Calculated properties

Co3 Sn1 Y3 [Cmcm] / DFT-HSE06 / DOS near E_F (about ±0.4 eV): 0.492 states/eV per atom / degree of spin polarisation around E_F: -18.13 % / largest atomic spin magnetic moment: 1.853 μ_B
Cd5 Fe1 Zr6 [Immm] / DFT (LDA) / DOS near E_F (about ±0.4 eV): 0.845 states/eV per atom
MgVO3 [R-3], no spin / r2SCAN+D3(BJ)-ATM / DOS near E_F (about ±0.4 eV): 0.771 states/eV per atom / ΔE with respect to the FM-initialized state: 315.1 meV per V atom
Mo2 Nb1 O8 V1 [P2/m], (100) in-plane biaxial strain of -0.5% / DFT-r2SCAN / DOS near E_F (about ±0.4 eV): 0.557 states/eV per atom / total energy per atom referenced to zero strain: 0.566 meV per atom / average in-plane stress (tensile positive): -1.440 GPa
Al3 Ir1 Ta2 [P63/mmc] / WC / DOS near E_F (about ±0.4 eV): 0.524 states/eV per atom
Co4 Mn1 Si2 Ti1 [P4/nmm] / DFT-r2SCAN / DOS near E_F (about ±0.4 eV): 0.257 states/eV per atom / degree of spin polarisation around E_F: 97.57 % / largest atomic spin magnetic moment: 3.280 μ_B
Ni2Mo3O8 [P63mc], +2% biaxial strain in the (0001) plane / DFT-r2SCAN (remark: doubtful: this method may have relaxed the cell to another structure than the given one) / DOS near E_F (about ±0.4 eV): 0.293 states/eV per atom / degree of spin polarisation around E_F: -56.80 % / largest atomic spin magnetic moment: 1.649 μ_B / total energy per atom referenced to zero strain: 10.06 meV per atom / average in-plane stress (tensile positive): 7.256 GPa [measured: unstrained Ni2Mo3O8 (hexagonal, polar honeycomb M2Mo3O8 type, P63mc): ordered moment = 1.1 μB (single crystal, for Ni, 2 K, single-crystal neutron diffraction)]
Nb2Mo2Cr6CoNi [P2/m] / DFT-r2SCAN / DOS near E_F (about ±0.4 eV): 1.133 states/eV per atom
In6N2P3Sb [Pm] / OFR2 / DOS near E_F (about ±0.4 eV): 0.098 states/eV per atom
IrPdNi4Ge4Si2 [I4mm], +1.6% biaxial strain in the (100) plane / DFT-r2SCAN / DOS near E_F (about ±0.4 eV): 0.460 states/eV per atom / total energy per atom referenced to zero strain: 5.247 meV per atom / average in-plane stress (tensile positive): 3.778 GPa
Ni4 Pd2 Pt1 [R3m], FM / DFT-PBEsol / DOS near E_F (about ±0.4 eV): 1.482 states/eV per atom / degree of spin polarisation around E_F: -58.19 % / largest atomic spin magnetic moment: 0.774 μ_B
Ir1 Mn2 O4 [Cmmm] / DFT-HSE06 / DOS near E_F (about ±0.4 eV): 0.194 states/eV per atom / degree of spin polarisation around E_F: 95.97 % / largest atomic spin magnetic moment: 4.167 μ_B
S1 Se7 Sn2 Ti2 [P3m1] / SOGGA / DOS near E_F (about ±0.4 eV): 0.550 states/eV per atom
Pd3In7 [Im-3m], +2.4% uniaxial strain along [001], other dimensions held / DFT-r2SCAN (remark: doubtful) / DOS near E_F (about ±0.4 eV): 0.279 states/eV per atom
Al1 Au2 Cu1 Te4 [Aem2], at 1 GPa / DFT-r2SCAN / DOS near E_F (about ±0.4 eV): 0.510 states/eV per atom
Bi2 Pb2 S5 [P-3m1], P-3m1-ordered, unlike-pair fraction 0% / DFT (LDA) / DOS near E_F (about ±0.4 eV): 0.433 states/eV per atom
Co6 Ni1 Ti5 [Immm], at 1.5 GPa / DFT-r2SCAN / DOS near E_F (about ±0.4 eV): 0.732 states/eV per atom
Hf3ZrRu4 [C2/m] / r2SCAN+D3(BJ)-ATM+SOC / DOS near E_F (about ±0.4 eV): 0.247 states/eV per atom
Cu13 Pd2 [P-1], (001) in-plane biaxial strain of +3% / DFT-HSE06 / DOS near E_F (about ±0.4 eV): 0.232 states/eV per atom
Cr4ZrSe8 [P-3m1] / DFT-r2SCAN / DOS near E_F (about ±0.4 eV): 0.301 states/eV per atom / degree of spin polarisation around E_F: 55.26 % / largest atomic spin magnetic moment: 2.808 μ_B
Ga [R-3m], (0001) in-plane biaxial strain of -1.5% / DFT-r2SCAN / DOS near E_F (about ±0.4 eV): 0.205 states/eV per atom / average in-plane stress (tensile positive): -1.914 GPa
Ba3NiRu2Ir3As6 [F222], -1.2% biaxial strain in the (100) plane / DFT-HSE06 / DOS near E_F (about ±0.4 eV): 0.423 states/eV per atom / total energy per atom referenced to zero strain: 3.386 meV per atom / average in-plane stress (tensile positive): -2.214 GPa
Pd5Bi [Cmme] / DFT-PBEsol / DOS near E_F (about ±0.4 eV): 0.795 states/eV per atom
O7 P1 Rh3 [R3m] / DFT-PBEsol (remark: doubtful: the average over energy may be far from the value at the Fermi level itself, and can even change the other way) / DOS near E_F (about ±0.4 eV): 0.518 states/eV per atom